First-principles data

With PBE, we obtain for magnesium zinc tungsten oxide (MgZnW2O8) (P2) a ΔHf of -2.18 eV atom⁻¹.
With PBEsol, we obtain for Sc2V2CoCu intermetallic (P4/mmm) a density of 5.874 g/cm^3, an average nearest-neighbour interatomic distance of 2.638 angstrom, a cell length a of 2.926 angstrom, a cell length c of 10.38 angstrom and an average distance from the Co site to its 8 nearest neighbors of 2.491 angstrom.
Calculations on matlockite-type SrFCl (P4/nmm) (+2.4% isotropic strain within the (001) plane) with PET-MAD-S 1.6 (machine-learned potential) yield a volume per atom of 20.3 Å³/atom. In experiments on unstrained SrFCl (P4/nmm), the volume is 19.74 Å³/atom (diffraction).
With HSE06@PBE, we obtain for GeBi2Sb2Te7 (P3m1) (+1.5% [1-100]/[0001] shear strain) (remark: doubtful: the step to a band edge, which was taken from another method's bands, may not hold here) a theoretical Eg (direct) of 0.458 eV.
With revPBE, we obtain for Hf3Si3N8 (C2) (remark: doubtful) a hole eff. mass (directional harmonic avg.) of 4.008 m0.
Calculations on Cs2TiCl6 (Fm-3m) with WC (remark: doubtful) yield a hole eff. mass (directional harmonic avg.) of 1.876 m0.
Calculations on SrCaFeBiO6 (F-43m) with PBEsol yield a net magnetization of 0.29 μ_B/atom.
With PBE, we obtain for delafossite AgTaN2 a hole eff. mass (directional harmonic avg.) of 0.343 m0.
Calculations on RhPt (P-6m2) (at 8 GPa) with LDA yield a volume per atom of 13.7 Å³/atom.
Calculations on lithium disilicate (Li2Si2O5) (I41/a) with PBEsol yield a me* of 0.67 m0.
With HSE06@PBE, we obtain for SnGeSi2O8 (P1) (+1.2% biaxial strain in the (001) plane) a theoretical band-gap energy of 5.05 eV.
Calculations on ordered Mg0.2Zn0.8S (R3m) (+1.5% isotropic strain within the (0001) plane) with PBE+D3(BJ) yield a theoretical Eg (direct) of 2.041 eV.
Calculations on Hf2Si2SeS (P4mm) with MACE-MPA-0 (machine-learned potential) yield a bulk elastic modulus of 131 GPa.
With PBEsol, we obtain for β-Y2Si2O7 (C2/m) (+1.5% biaxial strain in the (001) plane) a volume per atom of 13.1 Å³/atom. Experiment gives unstrained Y2Si2O7 (C2/m) a volume of 12.91 Å³/atom (100 K, diffraction).
With revPBE, we obtain for indium gallium oxide (InGaO3) (R3c) (+1.6% isotropic strain within the (0001) plane) (remark: without LO-TO splitting) a highest-frequency Γ mode without LO–TO splitting of 568 1/cm.
With r²SCAN+D4, we obtain for In3NSb2 (Immm) (under an applied pressure of 4.5 GPa) a density of states N(E) averaged over approximately EF ± 0.2 eV of 0.289 states/eV per atom.
With r2SCAN, we obtain for Co4InBi (P-6m2) a ΔHf of 0.49 eV atom⁻¹.
Calculations on lead(II) chloride (PbCl2) (P42/mnm) with PBE yield a static relative permittivity of 21.4. When PbCl2 (Pnma) is measured, the static permittivity is 33.5 (273 K, 0.5-3 MHz).
With rev-vdW-DF2, we obtain for 1T-zirconium diselenide an elastic constant C33 of 40.84 GPa and an elastic constant C44 of 12.79 GPa.
Calculations on copper scandium gallium oxide (Cu2ScGaO4) (P-3m1) with HSE06 yield a theoretical band-gap energy of 2.35 eV.
Calculations on IrPtO4 (P-3m1) (+1.6% biaxial strain in the (0001) plane) with PBE+D3(BJ) yield a volume per atom of 12.1 Å³/atom.
With PBE, we obtain for lithium chromium sulfide (LiCrS2) (C2/m) a theoretical band-gap energy of 0.94 eV.
With PBEsol, we obtain for platinum nickel silicide (PtNiSi2) (Pm) a density of states N(E) averaged over approximately EF ± 0.4 eV of 0.288 states/eV per atom.
Calculations on TiPd2Ir intermetallic (Fm-3m) with PBEsol yield a ΔHf of -0.23 eV atom⁻¹.